As measured, Ir (Fm-3m) at ambient pressure has a bulk modulus of 355 GPa. With PET-OMAD-S (machine-learned potential), we obtain for fcc Ir in Fm-3m (at 4 GPa) a bulk modulus of 409 GPa. In the lab, CdSe (P63mc) shows a bulk modulus of 54 GPa (polycrystal, 298 K). Calculations on the cadmium selenide CdSe in P63/mmc with PET-OMAD-S (machine-learned potential) yield a bulk modulus of 69 GPa. Experiment gives MgS (Fm-3m) a bulk modulus of 78.9 GPa. Calculations on rock-salt MgS in Fm-3m with PBEsol yield a bulk modulus of 78 GPa. When unstrained SrS (Fm-3m) is measured, the bulk modulus is 58 GPa. Calculations on rock-salt SrS in Fm-3m (ε_biax = -1.5% in the (001) plane) with PBEsol yield a bulk modulus of 59 GPa. Calculations on In4P3Sb in I-42m with PET-OMAD-S (machine-learned potential) yield a bulk modulus of 57 GPa. As measured, unstrained GaAs (F-43m) has a bulk modulus of 74.8 GPa (single crystal, 300 K, from single-crystal elastic constants). With PBEsol, we obtain for the gallium arsenide GaAs (+2.4% uniaxial strain parallel to [110]) a bulk modulus of 66 GPa. As measured, Tc (hcp, P63/mmc) has a bulk modulus of 281 GPa (polycrystal, 298 K). Calculations on Tc in Fm-3m with rVV10 yield a bulk modulus of 285 GPa. Calculations on Cd2MgS3 in Imm2 with PET-OMAD-S (machine-learned potential) yield a bulk modulus of 58 GPa. Experimentally, WN (P-6m2) has a bulk modulus of 342 GPa (powder, hydrostatic volume compression). Calculations on the tungsten nitride WN in P63/mmc with PBEsol yield a bulk modulus of 393 GPa. Experiment gives BeTe (F-43m) a bulk modulus of 66.8 GPa (zinc blende (B3), powder, 300 K). With LDA, we obtain for BeTe in F-43m a bulk modulus of 65 GPa. Calculations on the hafnium titanium nitride HfTiN2 in P-6m2 with PBEsol yield a bulk modulus of 279 GPa. With PET-OMAD-S (machine-learned potential), we obtain for the palladium magnesium fluoride PdMgF6 in R-3 a bulk modulus of 33 GPa. In experiments on MoB2 (P6/mmm), the bulk modulus is 317 GPa (powder, synchrotron XRD in a diamond anvil cell to 32.1 GPa). Calculations on alpha-MoB2 with PBEsol yield a bulk modulus of 321 GPa. Calculations on Na2IF in P4/mmm with PBEsol yield a bulk modulus of 21 GPa. Calculations on the Mo-Pt compound MoPt in Pmma with PET-OMAD-S (machine-learned potential) yield a bulk modulus of 288 GPa. With PBEsol, we obtain for AuCu3-type In3Y in Pm-3m a bulk modulus of 63 GPa.